First-principles data

## IrTa (space group Pnma)
LDA results
D(E) averaged from about 0.2 eV below to about 0.2 eV above EF: 0.470 states/eV per atom

## Fe6O (space group P-31m)
PET-OMat-S (machine-learned potential) results
remark: doubtful: the cell is unstable against strain in DFT
bulk modulus: 69 GPa

## cuprous hydride (CuH) (space group Fm-3m)
PET-OMat-S (machine-learned potential) results
volume per atom: 7.4 Å³/atom
expt.: CuH (P63mc): volume 8.36 Å³/atom (diffraction)

## Pb2SiC (space group R3m)
r2SCAN results
D(E) averaged from about 0.2 eV below to about 0.2 eV above EF: 0.282 states/eV per atom

## Tl4MnSnF12 (space group R-3m), at 2 GPa
r2SCAN results
maximum atom-resolved spin moment: 2.757 Bohr magnetons

## Rh3Ta (space group P63/mmc), in the unit cell of TaCo3
r2SCAN results
D(E) averaged from about 0.2 eV below to about 0.2 eV above EF: 0.448 states/eV per atom
Voigt–Reuss–Hill shear modulus: 290.0 GPa
Hill-averaged Young's modulus: 764.5 GPa
elastic modulus C11: 1106 GPa
elastic modulus C12: 520.1 GPa
elastic modulus C13: 457.2 GPa

## Mo2MnMgO8 (space group P2)
SCAN0 results
computed bandgap: 3.50 eV

## Mg2GeSn3O6 (space group Cm)
PBEsol results
ΔHf: -1.62 eV atom⁻¹

## W (space group Im-3m), -1.5% uniaxial strain along [110]
MACE-MPA-0 (machine-learned potential) results
volume per atom: 15.9 Å³/atom
expt.: unstrained W (Im-3m): volume 15.85 Å³/atom (298 K, diffraction)

## SeO2Cl2 (space group Fdd2), at 8 gigapascals
HSE06+D3 results
computed smallest direct gap: 4.232 eV

## CrRbS2O8 (space group P-3)
CHGNet 0.3.0 (machine-learned potential) results
softest optical mode frequency at q = 0 (negative if unstable): 63.30 cm-1

## Y2Ru3Au (space group R-3m)
PET-OMat-S (machine-learned potential) results
ΔHf: -0.36 eV atom⁻¹